Calculated properties

Task: estimate the PBE result for orthorhombic zirconium silicate (ZrSiO4) [#44] (lattice fixed to that of GeSiO4) (remark: doubtful).
Answer: hole mass (harmonic mean over directions) 1.931 m_e

Task: estimate the PBEsol result for a sheet of SrSnO2 (remark: doubtful).
Answer: electron affinity 3.1 eV

Q: What does PET-OMat-S (machine-learned potential) give for Nb3WO8 [C2/m] (-1.5% biaxial strain in the (001) plane)?
A: The energy relative to the unstrained cell is 3.679 meV/atom and the mean in-plane stress, positive in tension is -3.160 GPa.

Task: estimate the GW (G₀W₀@LDA) result for rutile titanium dioxide [#136].
Answer: calculated band gap 3.2 eV
As measured, TiO2 (P42/mnm) has a band gap of 3.05 eV (rutile, crystalline).

Task: estimate the PBEsol result for rhombohedral yttrium orthoaluminate (YAlO3) [#155] (external pressure of 4 GPa).
Answer: lattice constant a 5.308 Å, lattice constant c 13.61 Å, density 4.916 g/cm³, mean distance to the nearest neighbour 1.992 Å, shortest distance from Y to its first shell of neighbours 2.119 Å and longest distance from Y to its first shell of neighbours 2.369 Å
As measured, YAlO3 (Pnma) at ambient pressure has a density of 5.37 g/cm³ (298 K, Ce-activated).

Q: What does SevenNet-0 (machine-learned potential) give for FeSi-type ruthenium monosilicide [#198] (remark: without LO-TO splitting)?
A: The highest zone-center phonon is 304 cm-1.

Q: What does PW91 give for orthorhombic Cd4PTe2Br [#25] (uniaxial strain ε = +2.4% along [100])?
A: The electron effective mass is 0.07 m_e.

Task: estimate the rSCAN result for orthorhombic TiGeSi2O8 [#71] (-2% (100) biaxial strain) (remark: doubtful: the result may have an error that comes from the set-up or the analysis).
Answer: electron effective mass 1.16 m_e

Q: What does PBEsol give for CsSnBr2I [Amm2]?
A: The lattice constant a is 6.184 Å, the lattice constant b is 8.134 Å, the lattice constant c is 8.135 Å, the density is 4.370 g/cm³, the mean distance to the nearest neighbour is 3.156 Å and the shortest distance from Cs to its first shell of neighbours is 4.066 Å.

Q: What does r²SCAN+D3(BJ) give for rhombohedral GaInS2 [#160]?
A: The hole mass (harmonic mean over directions) is 0.401 m_e.

Task: estimate the PBEsol result for monoclinic GeSiN2O [#9] (-1.5% (010) biaxial strain).
Answer: electron effective mass 0.43 m_e

Q: What does GFN1-xTB (tight binding) give for trigonal GeSi2 [#164]?
A: The lowest optical phonon at the zone centre (negative if imaginary) is 60.67 cm⁻¹.

Q: What does GFN1-xTB (tight binding) give for tetragonal In4YN5 [#87] (-1.5% (001) biaxial strain)?
A: The volume is 7 Å³/atom.

Q: What does r²SCAN+rVV10 give for tetragonal Sn3CuO4 [#99]?
A: The volume is 16 Å³/atom.

Task: estimate the PBE result for Zr2VN3 [P-3m1] (remark: doubtful).
Answer: density 6.922 g/cm³, mean distance to the nearest neighbour 2.204 Å, lattice constant a 3.171 Å, lattice constant c 7.585 Å and mean distance from the V site to its 6 nearest neighbours 2.151 Å

Q: What does PW91 give for a two-dimensional crystal of PtSnSe4 (ΔL/L0 = +2.4% along the in-plane direction orthogonal to a shortest lattice vector, other dimensions clamped)?
A: The calculated smallest direct gap is 1.215 eV.

Task: estimate the HSE06@PBE result for trigonal Zn3MgO4 [#156] (-3.6% (0001) biaxial strain).
Answer: calculated smallest direct gap 2.830 eV
Experiment gives Zn3MgO4 (alloy, P63mc) a band gap of 3.83 eV (film, optical absorption).

Task: estimate the PBE+U result for triclinic Mn6Na5O12 [#1].
Answer: formation energy -2.0 eV/atom

Q: What does vdW-DF-cx give for orthorhombic lead zirconate (PbZrO3) [#38] (uniaxial strain ε = +1.5% along [010])?
A: The calculated band gap is 2.6 eV.

Task: estimate the PBEsol result for Cs2PtI6 [Fm-3m] (+2.4% biaxial strain in the (001) plane).
Answer: volume 41 Å³/atom
When unstrained Cs2PtI6 (Fm-3m) is measured, the volume is 38.59 Å³/atom (diffraction).

Q: What does PBEsol give for tetragonal NiCs3F5 [#127]?
A: The calculated smallest direct gap is 1.220 eV.

Q: What does PET-OMAD-S (machine-learned potential) give for monoclinic MoNb2Ti2N5 [#8]?
A: The formation energy is -1.3 eV/atom.

Task: estimate the LDA (VWN) result for a two-dimensional crystal of SnVS4.
Answer: magnetic moment 0.1 μB/atom

Q: What does HSE06 give for tetragonal yttrium tantalate (YTaO4) [#115]?
A: The calculated band gap is 3.9 eV.
In the lab, YTaO4 (phase not stated) shows an optical gap of 5.2 eV (luminescence excitation spectrum).